First-principles data

zinc-blende GaAs (F-43m), +2% uniaxial strain along [110]
functional: LDA (VWN)
remark: doubtful: the gap is so narrow that the bands may be crossed or inverted
calculated smallest valence-to-conduction band gap at the same k-point: 0.031 eV
observed: unstrained GaAs (cubic, F-43m): band gap = 1.4 eV (298 K)

Ge3CO8 (C2)
functional: MACE-MPA-0 (machine-learned potential)
Hill-averaged shear modulus G_H: 32.48 GPa
Young's modulus (Voigt–Reuss–Hill average): 74.47 GPa

As3GaIn3P (#25), [100] axis strained uniaxially by -0.75%
functional: PBEsol
volume per atom: 26.0 Å3/atom

ordered P2Se0.5S2.5 (#8)
functional: LDA
volume per atom: 18.3 Å3/atom

Ag (elemental silver)
functional: PBEsol
bulk modulus B_0: 119 GPa
observed: bulk modulus = 103.6 GPa (single crystal, from (C11+2C12)/3, ultrasonic)

alpha-silicon nitride, -2% (0001) biaxial strain
functional: GFN1-xTB (tight binding)
volume per atom: 11.1 Å3/atom
observed: unstrained Si3N4 (P31c): volume = 10.49 Å³/atom (diffraction)

ordered Hf0.25Ti0.75N (#65), +2.25% [100]/[010] shear strain
functional: LDA
calculated energy gap: 0.00 eV

CdMnTe2 (#8), -0.75% (001) biaxial strain
functional: PBE
max. atomic spin moment m_s: 4.651 Bohr magnetons
strain energy: 0.834 meV atom⁻¹
mean biaxial stress (tension positive): -0.493 GPa

AlAsInP (#160)
functional: PBEsol
softest optical mode frequency at q = 0 (negative if unstable): 60.23 cm-1

ClI2PbTl (#123), under 4.5 GPa
functional: RPBE
volume per atom: 40.1 Å3/atom

AlB4GaMn4 (#12), +1% (010) biaxial strain
functional: CHGNet 0.3.0 (machine-learned potential)
volume per atom: 9.5 Å3/atom

GaN5Sr6 (#193)
functional: PBEsol+D3
m_e*: 0.31 mₑ

CO8Si3 (#5)
functional: HSE06
calculated energy gap: 7.70 eV

O2SnZn (#99)
functional: PBE+D3+U
harmonic mean of the directional hole effective masses: 1.248 mₑ

CoO2 (cobalt dioxide), 2D sheet
functional: PBEsol
unit cell dimension a: 2.788 angstrom
average nearest-neighbor distance: 1.861 angstrom
distance between the outermost atomic planes: 1.868 angstrom
smallest first-neighbour distance of oxygen: 1.861 angstrom
distance from oxygen to the furthest atom in its first coordination sphere: 1.861 angstrom

Fe3Co3Ni2 (Pmmm)
functional: PET-OMat-S (machine-learned potential)
softest optical mode frequency at q = 0 (negative if unstable): 136.4 cm-1

AlB3N3Sb (#44)
functional: LDA
remark: doubtful: it includes the strain energy of another functional's geometry
ΔE_f: -0.55 eV atom⁻¹

ReSe4Sn (#10)
functional: r²SCAN
remark: doubtful: it includes the strain energy of another functional's geometry
ΔE_f: -0.24 eV atom⁻¹

GdSb (I4/mmm)
functional: PBE
electronic DOS in a window of about ±0.4 eV centered on the Fermi energy: 0.330 states/eV per atom
max. atomic spin moment m_s: 6.955 Bohr magnetons

Si4GeSn3 (P2)
functional: TPSS
ΔE_f: 0.15 eV atom⁻¹

ordered W0.5Mo0.5Se2, 2D sheet
functional: LDA
unit cell dimension a: 3.252 angstrom
b-axis lattice constant: 5.633 angstrom
average nearest-neighbor distance: 2.508 angstrom
distance between the outermost atomic planes: 3.330 angstrom
smallest first-neighbour distance of tungsten: 2.508 angstrom
distance from tungsten to the furthest atom in its first coordination sphere: 2.512 angstrom

AlHfN3Ti3 (#187), [11-20] axis strained uniaxially by -2%
functional: rSCAN
electronic DOS in a window of about ±0.4 eV centered on the Fermi energy: 0.262 states/eV per atom

MoSiSn (#153)
functional: PBEsol
unit cell dimension a: 4.905 angstrom
c lattice constant: 7.004 angstrom
density: 8.286 g/cm3
average nearest-neighbor distance: 2.716 angstrom
smallest first-neighbour distance of molybdenum: 2.704 angstrom
distance from molybdenum to the furthest atom in its first coordination sphere: 2.898 angstrom

Al4GaIn2P7 (#44)
functional: PBE
ΔE_f: -0.47 eV atom⁻¹

LiAgIn2Te4 (I-4)
functional: r2SCAN+D3(BJ)
m_e*: 0.15 mₑ

Cd3SeTe2 (Cm), Cm order with 44% unlike pairs
functional: PBEsol
density: 5.782 g/cm3
average nearest-neighbor distance: 2.709 angstrom
unit cell dimension a: 14.91 angstrom
b-axis lattice constant: 4.502 angstrom
c lattice constant: 12.69 angstrom
lattice angle β of the conventional cell: 115.2 degrees

FeLa2O6Ti (#123)
functional: PBE+U
total magnetic moment per atom: 0.42 μB/atom

NbOI2 (niobium oxide diiodide), 2D sheet
functional: LDA
remark: doubtful
ionisation energy: 5.44 eV

Mg3ScGaO6 (R3m), +1.5% shear strain between [1-100] and [0001]
functional: r²SCAN
calculated smallest valence-to-conduction band gap at the same k-point: 3.294 eV

SnGe9 (Imm2), -3% biaxial strain in the (100) plane
functional: PBE
remark: doubtful
electronic DOS in a window of about ±0.2 eV centered on the Fermi energy: 0.038 states/eV per atom

Li4NiPdAs4 (C2/m), +1% biaxial strain in the (001) plane
functional: WC
calculated energy gap: 0.00 eV

BiRuO3 (R3m)
functional: PBE
ΔE_f: -0.80 eV atom⁻¹